compound & space group & case & functional & remark & result & lab value \\
\hline
trigonal ordered CaAuAs0.5Sb0.5 & P3m1 & - & DFT (PBEsol) & - & volume 22.7 Å³/atom & - \\
tetragonal SrGeS2 & P4/mmm & - & PET-OMat-S (machine-learned potential) & - & lowest optical phonon at the zone centre (negative if imaginary) -202.7 cm⁻¹ & - \\
cubic FeSi & Pm-3m & uniaxial ε_[001] = -1.5%, ε_⊥ = 0 & PET-OMAD-S (machine-learned potential) & - & energy relative to the unstrained cell 2.815 meV/atom; uniaxial stress, positive in tension -6.059 GPa & - \\
MgIn2Se2Te2 & C2 & -3.6% biaxial strain in the (001) plane, other dimensions held & DFT (LDA) & - & mean electron effective mass 0.12 m_e & - \\
tetragonal CaPdSn6 & P4/mmm & - & revTPSS & - & reflectance at 589 nm 69.70 %; refractive index at 589 nm 2.809; extinction coefficient at 589 nm 4.752; refractive index at 193 nm 0.499; extinction coefficient at 193 nm 1.997 & - \\
tetragonal ordered Cs0.25K0.25Na0.5ZnP & I4mm & - & N12 & - & computed smallest direct gap 0.780 eV & - \\
tetragonal Fe2B & I4/mcm & (001) biaxial strain, ε_∥ = +2.4%, ε_⊥ = 0 & SevenNet-0 (machine-learned potential) & - & energy relative to the unstrained cell 17.55 meV/atom; mean in-plane stress, positive in tension 12.30 GPa & - \\
triclinic C4Br4S3 & P-1 & - & rVV10 & without LO-TO splitting & highest zone-center phonon frequency 1360 cm-1 & - \\
tetragonal Zr4NbC4 & I4/m & - & hybrid DFT (HSE06) & - & elastic constant C33 349.6 GPa; elastic constant C44 108.3 GPa; Poisson's ratio (Hill average) 0.244; longitudinal speed of sound in a polycrystal 7.458 km/s; transverse speed of sound in a polycrystal 4.340 km/s; elastic Debye temperature 596.1 K & - \\
Ir5Ni2Ge4 & P3m1 & - & DFT (PBEsol) & - & formation energy -0.12 eV/atom & - \\
monoclinic NaSnF2I & P21/m & - & DFT (LDA) & - & mean electron effective mass 0.72 m_e & - \\
tetragonal Sc3Ag2 & I4/mmm & - & DFT (r2SCAN) & - & density 5.508 g/cm³; mean distance to the nearest neighbour 2.961 Å; lattice constant a 3.584 Å; lattice constant c 16.45 Å; mean distance from the Sc site to its 8 nearest neighbours 3.069 Å & - \\
La2Ru3CoZn4 & P-4m2 & - & HSE12s & doubtful & volume 19.0 Å³/atom & - \\
delafossite CuGaO2 & R-3m & +1.5% uniaxial strain along [11-20] & DFT (r2SCAN) & - & computed smallest direct gap 2.099 eV & unstrained CuGaO2 (Pna21): band gap 1.47 eV (powder, diffuse reflectance absorption edge) \\
monoclinic CaSiP2O8 & C2/c & uniaxial [001] strain of -1.2% & DFT (r2SCAN) & - & volume 10.9 Å³/atom & - \\
monoclinic Zn5Al2 & C2/c & - & DFT (PBEsol) & - & formation energy 0.05 eV/atom & - \\
MgCuAlTe3 & Cm & - & DFT (PBEsol) & - & mean electron effective mass 0.14 m_e & - \\
LaSc3Co4Ge2Si2 & I4mm & -3% biaxial strain in the (001) plane & r2SCAN+SOC & doubtful: the gap is so narrow that the bands may be crossed or inverted & computed smallest direct gap 0.188 eV & - \\
orthorhombic La2S2Te & Immm & - & hybrid DFT (HSE06) & - & density 4.335 g/cm³; mean distance to the nearest neighbour 2.941 Å; lattice constant a 4.502 Å; lattice constant b 5.503 Å; lattice constant c 14.52 Å; mean distance from the La site to its 6 nearest neighbours 2.994 Å & - \\
orthorhombic MgCd5Te6 & C222 & - & hybrid DFT (HSE06) & - & mean electron effective mass 0.12 m_e & - \\
Na2ZnSnCl6 & R3 & - & DFT (PBEsol) & - & formation energy -1.38 eV/atom & - \\
Ti6GaN & R-3 & - & DFT (PBEsol) & - & volume 14.8 Å³/atom & - \\
Mn6SiGeC2 & I-42m & +2% biaxial strain in the (001) plane & PBEsol+DMFT & - & largest lasting moment of a d shell in the paramagnet 2.171 μB; largest instantaneous moment of a d shell 2.791 μB & - \\
orthorhombic Re2Ag & Fmmm & - & WC & - & volume 15.6 Å³/atom & - \\
tetragonal CsTlRuBr6 & P4/nmm & - & PET-OMat-S (machine-learned potential) & - & volume 34.4 Å³/atom & - \\
K4Ca4AsP3 & Pmm2 & - & PBE0 & doubtful: it includes the strain energy of another functional's geometry & energy relative to the I4mm order 0.110 meV/atom & - \\
rhombohedral Ta3WC3 & R3m & - & MACE-MPA-0 (machine-learned potential) & - & shear modulus (Hill average) 56.56 GPa; Young's modulus (Hill average) 159.6 GPa; elastic constant C11 508.5 GPa; elastic constant C12 207.7 GPa; elastic constant C13 206.2 GPa; elastic constant C33 425.4 GPa & - \\
CS2 & Cmce & -1.6% biaxial strain in the (001) plane & r2SCAN+D3(BJ) & - & onset of strong absorption (10 per μm) 3.400 eV; reflectance at 589 nm 17.01 %; refractive index at 589 nm 2.404; extinction coefficient at 589 nm 0.000; refractive index at 193 nm 1.230; extinction coefficient at 193 nm 0.051 & - \\
tetragonal ReNCl & P4/nmm & - & PBEsol+U & - & density of states within about 0.2 eV of the Fermi level 0.810 states/eV per atom; spin polarisation near the Fermi level -1.92 %; largest spin moment on one atom 0.346 μB & - \\
PbHg2ZnTe4 & R3m & - & optPBE-vdW & - & density of states within about 0.2 eV of the Fermi level 0.389 states/eV per atom & - \\
hexagonal TiCr2AlC2 & P63/mmc & - & hybrid DFT (HSE06) & - & density of states within about 0.4 eV of the Fermi level 0.221 states/eV per atom; spin polarisation near the Fermi level -6.58 %; largest spin moment on one atom 2.345 μB & - \\
Ta6FeBi2 & P-62m & - & MACE-MPA-0 (machine-learned potential) & - & bulk modulus 176 GPa & - \\